Simulation summary

At the GGA-PBEsol level, In5P2AsSb2 [#119] shows a compression modulus of 53 GPa.
At the PET-OMat-S (machine-learned potential) level, SrAuGe [#187] shows a volume of 26 Å^3/atom.
At the r²SCAN level, beta-Si3N4 (uniaxial strain ∥ [0001]: -2%) shows a mean transverse strain ε_trans of 0.353 %.
According to r²SCAN, Ba2Ta2O7 [#74] ([001], [010] shear strain component = +3.6%) has a frequency of the lowest Γ-point optical mode (negative values denote imaginary frequencies) of -82.33 cm-1, a direction-averaged optical dielectric constant of 4.544 and a n∞ (orientational average) of 2.132.
At the MACE-MPA-0 (machine-learned potential) level, TaNbMo3 [#160] shows a GH of 97.88 GPa, an isotropic Young's modulus in the Voigt–Reuss–Hill (VRH) scheme of 263.4 GPa, an elastic stiffness c11 of 407.3 GPa, an elastic stiffness c12 of 209.6 GPa, an elastic stiffness c13 of 237.1 GPa and an elastic stiffness c33 of 374.3 GPa.
According to WC, HfPSe [#71] has a N(E) within ~0.2 eV of EF of 0.172 states/eV per atom.
According to HSE, Ag2ZnGeS2Te2 [#42] has a theoretical band gap Eg of 0.2 eV.
According to TPSSh, PbHfO3 [#11] has a theoretical Eg (direct) of 3.592 eV. Experiment gives PbHfO3 (perovskite, Pbam) a band gap of 3.4 eV (optical measurement).
At the CHGNet 0.3.0 (machine-learned potential) level, HgCd3Te4 [Amm2] (remark: without LO-TO splitting) shows a highest Γ-point phonon frequency of 118 cm-1.
At the HSE03+SOC level, HfTaCSb [#187] shows a N(E) within ~0.2 eV of EF of 0.302 states/eV per atom.
At the r²SCAN level, CaZn3S4 [#38] shows a formation enthalpy of -1.2 eV/atom.
According to mBEEF, C7Si [R3m] (remark: doubtful: it includes the strain energy of another functional's geometry) has a formation enthalpy of 0.3 eV/atom.
At the GGA-PBEsol level, YLuTa2O8 [#5] shows a direction-averaged optical dielectric constant of 4.760 and a n∞ (orientational average) of 2.182.
At the r²SCAN+rVV10 level, fcc Au (+1.5% equibiaxial strain in (111)) shows a N(E) within ~0.2 eV of EF of 0.270 states/eV per atom, a Fermi-surface average of vF of 14.24 10⁵ m/s, an orientationally averaged unscreened plasma frequency of 9.121 eV, a basal-plane Drude plasma energy ħω_p of 9.085 eV, a Drude plasma energy ħω_p along the c axis of 9.192 eV and a directionally averaged resistivity–mean free path product of 8.514 10⁻¹⁶ Ω m². Experiment gives unstrained Au (Fm-3m) a plasma energy of 9 eV (approximate, Drude plasma energy), a plasma energy of 8.7 eV and a plasma energy of 9 eV (Drude, interband term separate).
At the HSE level, Ta3W6NbMo2 [#71] shows a frequency of the lowest Γ-point optical mode (negative values denote imaginary frequencies) of 134.0 cm-1.
At the GW (G0W0@r²SCAN) level, CaMg2Te3 [#71] shows a theoretical band gap Eg of 2.1 eV.
At the HSE level, Li2BaMg2Ga2 [#166] shows a volume of 25 Å^3/atom.
At the r²SCAN-L level, cubic V3Si shows a volume of 13 Å^3/atom. Experiment gives V3Si (Pm-3n) a volume of 13.15 Å³/atom (diffraction).
According to GGA-PBEsol, ordered Mg0.8Cd0.2S [#160] (remark: without LO-TO splitting) has a highest Γ-point phonon frequency of 402 cm-1.
According to GGA-PBEsol, Sr2Ir2GaGe [#99] has an in-plane ρ0 × λ (⊥ c) of 21.75 10⁻¹⁶ Ω m², a ρλ along the c-axis of 19.34 10⁻¹⁶ Ω m², an isotropic Poisson ratio (VRH) of 0.206, a polycrystalline P-wave velocity of 3.456 km/s, an aggregate shear-wave velocity VS of 2.103 km/s and a θD from the mean sound velocity of 244.4 K.
According to PET-MAD-S 1.6 (machine-learned potential), GeSnSSe [#166] has a GH of 32.13 GPa, an isotropic Young's modulus in the Voigt–Reuss–Hill (VRH) scheme of 80.90 GPa, an elastic stiffness c11 of 95.80 GPa, an elastic stiffness c12 of 28.83 GPa, an elastic stiffness c13 of 43.22 GPa and an elastic stiffness c33 of 81.09 GPa.
According to HSE06+D3(BJ), PdPtSn2S8 [#2] (+3.6% equibiaxial strain in (100)) (remark: without LO-TO splitting) has a highest Γ-point phonon frequency of 349 cm-1.
At the rev-vdW-DF2 level, ZrIBr2 [#40] (remark: doubtful: it includes the strain energy of another functional's geometry) shows a formation enthalpy of -1.5 eV/atom.
At the HSE level, fluorite CeO2 (+1.5% equibiaxial strain in (111)) (remark: without LO-TO splitting) shows a highest Γ-point phonon frequency of 444 cm-1. Experiment gives unstrained CeO2 (fluorite, Fm-3m) a highest zone-centre phonon of 465 cm⁻¹.